Simulation summary

Formula & Space group & Case & measured & Functional & Remark & Calculated band gap in the cell [eV] \\
\hline
Ga$_2$LiAsSe$_2$ & I$\bar{4}$m2, no. 119 & light: 520, lifetime: 1, gap: G0W0, bands: semilocal & - & G0W0@r2SCAN, with r2SCAN's spin-orbit correction & - & 2.06 \\
Al$_6$Cu$_5$LiTe$_{12}$ & P222$_1$, no. 17 & - & - & HSE06, with r2SCAN's spin-orbit correction & - & 2.18 \\
ordered Mg$_{0.5}$Hg$_{0.25}$Cd$_{0.25}$Te & Pmn2$_1$, no. 31 & - & - & HSE06, with r2SCAN's spin-orbit correction & - & 1.68 \\
GaSc$_2$Sr$_2$BaLiAs$_2$O$_5$ & Imma, no. 74 & - & - & HSE06, with r2SCAN's spin-orbit correction & - & 2.05 \\
InZn$_3$AsTe$_3$ & Pmm2, no. 25 & light: sun, lifetime: 1, gap: HSE06, bands: semilocal & - & HSE06, with r2SCAN's spin-orbit correction & - & 1.47 \\
MgZn3Se4 & Pmn21 & - & - & HSE06, with r2SCAN's spin-orbit correction & - & 2.61 \\
CdYAsO & P4/nmm, no. 129 & light: lamp, lifetime: 1, gap: HSE06, bands: semilocal, shift: 0.3 & - & HSE06, with r2SCAN's spin-orbit correction and a shift set by hand & with an input set by hand & 1.72 \\
HfBaN$_2$ & P4/nmm, no. 129 & light: 520, lifetime: 1, gap: HSE06, bands: semilocal & band gap = 2.17 eV (polycrystal, optical absorption edge) & HSE06, with r2SCAN's spin-orbit correction & - & 2.21 \\